## BeCd2HgTe4 [Pm], -1.5% biaxial strain in the (010) plane
PBE0@PBE results
calculated smallest direct gap: 2.021 eV

## HfSe2 [P21/c], -2% biaxial strain in the (100) plane
PBE results
calculated smallest direct gap: 0.885 eV
experiment: unstrained HfSe2 (1T, P-3m1): smallest direct gap 2.02 eV (reflectivity)

## trirutile-type magnesium tantalate, +1.6% uniaxial deformation along [001]
HSE06@PBE results
calculated band gap: 4.75 eV
experiment: MgTa2O6 (P42/mnm): optical gap 4.28 eV (at an unstated temperature, from the absorption edge in transmission, on a single crystal)

## NbLuSe$_4$, 2D sheet
PBEsol results
work function: 5.67 eV